Computed values

With r²SCANh, we obtain for cubic Ba2LuSbO6 (space group Fm-3m, no. 225) a static dielectric constant of 19.5. With r²SCAN+U, with PBEsol+U's ε∞, we obtain for orthorhombic Gd4Mo4O11 (space group Pbam, no. 55) a static dielectric constant of 15.7. Experiment gives MgO (Fm-3m) a static permittivity of 9.83 (300 K, capacitance at 1 kHz). Calculations on B3 magnesium oxide with DFT-HSE06 yield a static dielectric constant of 5.6. With r²SCAN+U, we obtain for cubic magnesium dimolybdate (space group Pa-3, no. 205) a static dielectric constant of 5.3. With r²SCAN+U, with PBEsol+U's ε∞, we obtain for monoclinic Fe2O(PO4) (space group C2/c, no. 15) a static dielectric constant of 26.8. Calculations on defect chalcopyrite zinc gallium telluride with HSEsol yield a static dielectric constant of 11.1. With r²SCAN, with HSE06's ε∞, we obtain for rhombohedral NiGeO3 (space group R-3, no. 148) a static dielectric constant of 10.6. Calculations on monoclinic Y2MoO6 (space group C2/c, no. 15) with r²SCAN+U+rVV10 yield a static dielectric constant of 17.2. Calculations on monoclinic AgV3O8 (space group P2_1/m, no. 11) with DFT-r2SCAN yield a static dielectric constant of 41.6. In experiments on ZnAl2O4 (Fd-3m), the static permittivity is 8.71 (spinel, ceramic, microwave frequency, spark plasma sintered). Calculations on zinc aluminate spinel (space group Fd-3m, no. 227) with DFT-HSE06 yield a static dielectric constant of 8.6. With r²SCAN+U, with HSE06's ε∞, we obtain for CaLaCrVO6 (space group Pc) a static dielectric constant of 27.2. With HSEsol, we obtain for orthorhombic CuMg2InS4 (space group Pmn2_1, no. 31) a static dielectric constant of 7.3. With r²SCAN, with HSE06's ε∞, we obtain for tetragonal Cu2MnSiS4 (space group I-4, no. 82) a static dielectric constant of 8.0. With r²SCAN+rVV10, we obtain for tetragonal GaSI (space group I4_1/a, no. 88) a static dielectric constant of 6.4. Calculations on monoclinic lithium hexatitanate (space group C2/m, no. 12) with r²SCANh yield a static dielectric constant of 28.1. Calculations on tetragonal ordered Mg0.75Zn0.25Te (space group I-42m, no. 121) with HSEsol yield a static dielectric constant of 8.0.